BaK2Te2 (20-1) surface in C2/m / r2SCAN+rVV10 / surface energy: 0.19 J/m²
HfO2: monoclinic HfO2 with 1 C and 4 H added, in charge state +2, structure 566aa5 / PBEsol / energy from the start: -0.39 eV
GdO8Rb3V2 in P-3m1 / r2SCAN / formation energy: -2.77 eV per atom
GeHMgY in P-6m2 / r2SCAN / formation energy: -0.60 eV per atom
F6K2Pt in Pnnm / r2SCAN+rVV10 / density: 5.03 g/cm³ / cohesive energy: 3.89 eV/atom
CuSe in P-6m2 / r2SCAN / volume: 19.9 Å³ per atom [observed: CuSe (P63/mmc): volume 19.31 Å³/atom (diffraction)]
Bi2LaO6Sb in P21 / r2SCAN / formation energy: -1.93 eV per atom
KSe2Zr in R-3m / PBE / formation energy: -1.35 eV per atom
FLaTe in P63/mmc / HSE06 / calculated least direct gap: 1.65 eV
HIr4Mg4Rh4Si8 in Fmm2, no spin / r2SCAN / formation energy: -0.66 eV per atom
BrCl2Gd in C2/m / r2SCAN+rVV10 / volume: 32.3 Å³ per atom
antifluorite Mg2Sn in Fm-3m, (331) surface / r2SCAN / surface energy: 0.65 J/m²
WP2 in Cmc21 / PBE / volume: 14.9 Å³ per atom [observed: volume 14.64 Å³/atom (diffraction)]
lithium niobate-type MgO3Ti / r2SCAN / formation energy: -3.22 eV per atom [observed: MgO3Ti (geikielite, R-3): formation enthalpy -375.8 kcal/mol]
Br3LiPb in Cmcm / r2SCAN / volume: 26.7 Å³ per atom
CNb2Si2Th in P4/mmm / r2SCAN / density: 7.79 g/cm³ / energy above competing phases: 35 meV/atom / cohesive energy: 6.63 eV/atom / states at Fermi level: 0.55 per eV per atom
IrLaSi2 in Cmcm / r2SCAN / net magnetic moment: 0.00 μB per atom
CuFeInO4 in Cm / r2SCAN+U / formation energy: -1.45 eV per atom
+2% strained diamond (111) surface with a mixed 1:1:1 F/N/OH termination / LDA / grafting energy: 0.997 eV per site / ionisation potential: 6.49 eV / electron affinity: 2.50 eV
CdI2-type Br2Fe in P-3m1 / r2SCAN+rVV10 / formation energy: -0.70 eV per atom [observed: formation enthalpy -249.78 kJ/mol]
CaCuLaSi2 in Cmcm / r2SCAN / formation energy: -0.64 eV per atom
lithium-doped ZnO with a dopant concentration of 10^15 cm⁻³, grown at 800 °C with anion share 1 and a hydrogen partial pressure of 10^0 bar / r2SCAN (remark: hydrogen from H2 or its compound with the anion, whichever gives it the lower chemical potential) / Fermi level at 300 K: 0.291 eV / acceptor level: 0.234 eV / log10 of the solubility per cm³: 20.65 / supersaturation: -1.77 eV
BaNi2Si2 (001) surface in I4/mmm, no spin / r2SCAN+rVV10 / surface energy: 1.05 J/m²
GdRu2 in P63/mmc / r2SCAN / density: 11.11 g/cm³ / energy above competing phases: -113 meV/atom / cohesive energy: 5.79 eV/atom / states at Fermi level: 0.97 per eV per atom
GaO6Sr3Y in R-3c / r2SCAN / density: 5.51 g/cm³ / energy above competing phases: 20 meV/atom / cohesive energy: 5.68 eV/atom
L21 CuRh2Sn / r2SCAN / density: 11.06 g/cm³ / energy above competing phases: -88 meV/atom / cohesive energy: 4.88 eV/atom / states at Fermi level: 0.39 per eV per atom
BaSbSc in I4/mmm / r2SCAN+rVV10 / calculated band gap: 0.00 eV
LaLiNa2O8V2 in P-3m1 / r2SCAN / volume: 12.7 Å³ per atom
BaPd2Si in Cmcm / r2SCAN / volume: 21.8 Å³ per atom
ScOCl in R-3m / G0W0 from r2SCAN / calculated band gap by G0W0: 6.17 eV
GaSb, doped with 10^19.27 cm⁻³ Zn, grown at 400 °C with anion share 0.65 / HSE (33% exact exchange) defect energies in mass action / log10 of the holes per cm³: 19.27 / log10 of the compensating charge per cm³: 12.29 / log10 of the solubility per cm³: 20.28 / supersaturation: -0.395 eV
I2Mg3Te2 in P-4m2 / HSE06 / calculated least direct gap: 3.80 eV